First-principles data

## TaCo2Al (space group P4/mmm), on the lattice of TaRu2Al
r²SCAN results
magnetic moment: 0.53 μB/atom
expt.: unstrained TaCo2Al (Fm-3m): saturation moment per atom 0.375 μB

## InTiAlP3 (space group P3m1)
r²SCAN results
magnetic moment: 0.17 μB/atom

## NaTiSe2 (space group R-3m)
LAK results
magnetic moment: 0.25 μB/atom

## β-NiZn (space group Pm-3m), on the lattice of NiAl
GGA-PBE results
magnetic moment: 0.00 μB/atom

## B2 TiFe, using the TiRu cell parameters
GGA-PBEsol results
magnetic moment: 0.00 μB/atom

## CoAl (space group Pm-3m), on the lattice of IrAl
DFT-LDA results
magnetic moment: 0.00 μB/atom

## Ti2AgAl (space group I4/mmm)
DFT-LDA results
magnetic moment: 0.00 μB/atom

## A15 V3Ge (space group Pm-3n), using the V3Si cell parameters
WC results
magnetic moment: 0.00 μB/atom